the (110) 3C-SiC surface [F-43m, no. 216] (10.8 Å slab, dangling bonds saturated with H) was studied in HSE06 hybrid DFT, where its VBM depth below vacuum equals 5.7 eV.
A neutral aluminum-on-indium antisite (site 1 of 2) in In$_2$Ga$_2$AlAs$_5$ [R3m, no. 160] (40-atom host supercell) was studied in HSE06 hybrid DFT, where its theoretical widest band gap in the vicinity of the Fermi level equals 0.645 eV and its theoretical E$_{LUMO}$ − E$_{HOMO}$ equals 0.645 eV.
Within HSE06 hybrid DFT, a neutral magnesium vacancy in MgZnSSe [P3m1, no. 156] (36-atom host supercell) is found to have a theoretical E$_{LUMO}$ − E$_{HOMO}$ of 0.781 eV.
Within DFT (PBE), the (010) Cs$_6$InAs$_3$ surface [P2$_1$/m, no. 11] (film thickness 6.5 Å) is found to have an EA of 1.6 eV.
the (110) HfPdBi surface [I4mm, no. 107] (film thickness 7.2 Å) was studied in PET-OMat-S (machine-learned potential), where its surface energy equals 0.9 J/m2.
Within r2SCAN+rVV10, the (100) Tl$_2$CdSnTe$_4$ surface [I-42m, no. 121] (film thickness 13.0 Å) is found to have an EA of 4.5 eV.
Within RPBE, the (100) epsilon-Ag$_3$Sn surface [Pmmn, no. 59] (film thickness 4.9 Å) is found to have an E$_{vac}$ − E$_F$ of 4.2 eV.
Within DFT-LDA, Sb$_2$SeSI$_2$ [Pmc2$_1$, no. 26] (remark: doubtful: it includes the strain energy of another functional's geometry) is found to have an E$_f$ of -0.7 eV/atom.
In the lab, bulk BeO (P63mc) shows a band gap of 10.6 eV. Within PBE0@PBE, the (11-20) alpha-BeO surface (film thickness 13.5 Å) is found to have a theoretical E$_g$ of 8.4 eV.
The (100) surface of Nd2CuO4 [I4/mmm] (3.9 Å film) was studied in DFT (PBEsol), where its DOS near E$_F$ (about ±0.2 eV) equals 1.766 states/eV per atom, its spin polarization ratio near the Fermi energy equals 97.14 % and its largest atomic spin magnetic moment equals 2.644 μ_B.
Within DFT (PBE), B27 TiSi is found to have a volume per atom of 15 Å³/atom.
the (010) TiPdSi$_2$ surface [P2$_1$/m, no. 11] (film thickness 7.0 Å) was studied in DFT-LDA, where its E$_{vac}$ − E$_F$ equals 4.7 eV.
A neutral silicon-on-tin antisite in ordered Si$_{0.5}$Sn$_{0.5}$ [P3m1, no. 156] (Si-rich environment, 36 atoms per supercell) was studied in r2SCAN meta-GGA (remark: doubtful: it includes the strain energy of another functional's geometry), where its E$_f$ equals 0.5 eV.
Within DFT (PBEsol), the (110) surface of B2 ZrRu [Pm-3m] (13.7 Å film) is found to have a DOS near E$_F$ (about ±0.2 eV) of 0.605 states/eV per atom.
Au substituting for Ir in Mo3Ir [Pm-3n] (1 in 8) was studied in DFT (PBEsol), where its substitution energy E$_{sub}$ equals 1.0 eV.
A sheet of Ga2SeS [P3m1] (1 layer) was studied in DFT-LDA (remark: doubtful), where its EA equals 4.5 eV.
Within HSE06@PBE, the (11-20) surface of SnGeSeTe [R3m] (8.4 Å film) is found to have a VBM depth below vacuum of 4.8 eV.
Measurements on BN (P-6m2) find an optical gap of 6.1 eV (film, 1 layer, 10 K, deep-UV reflectance and photoluminescence). A sheet of BN [P-6m2] (5 layers) was studied in HSE06@PBE, where its theoretical E$_g$ equals 5.7 eV.
Na2MnCoAs2 [P-4m2] was studied in DFT (PBEsol) (remark: doubtful), where its length of lattice vector a equals 3.882 Å and its length of lattice vector c equals 6.993 Å.
A neutral tungsten-on-sulfur antisite (site 1 of 3) in ordered WS$_{1.5}$Se$_{0.5}$ [P3m1, no. 156] (24-atom host supercell) was studied in HSE06 hybrid DFT, where its M$_{tot}$ per cell equals 2 μ_B and its largest atomic spin magnetic moment equals 1.817 μ_B.
the (100) Li$_2$Mg surface [Cmcm, no. 63] (film thickness 12.2 Å) was studied in DFT (PBE), where its DOS near E$_F$ (about ±0.4 eV) equals 0.546 states/eV per atom.
The (001) surface of stishovite (SiO2) [P42/mnm] (12.1 Å film) was studied in r2SCAN meta-GGA, where its mean nearest-neighbour distance equals 1.718 Å, its extent of the slab's atomic coordinates along the surface normal equals 10.94 Å and its shortest nearest-neighbor distance equals 1.656 Å.
Within DFT (PBE), a neutral gallium vacancy (site 1 of 3) in Ga$_3$Al$_2$As$_4$Sb [Imm2, no. 44] (30-atom host supercell) (remark: doubtful) is found to have a M$_{tot}$ per cell of 0.362 μ_B and a largest atomic spin magnetic moment of 0.045 μ_B.
Within HSE06@PBE, the (110) zinc-blende Si$_{0.5}$Ge$_{0.5}$ surface (5.9 Å slab, dangling bonds saturated with H) is found to have a theoretical direct gap E$_g$,dir of 2.167 eV.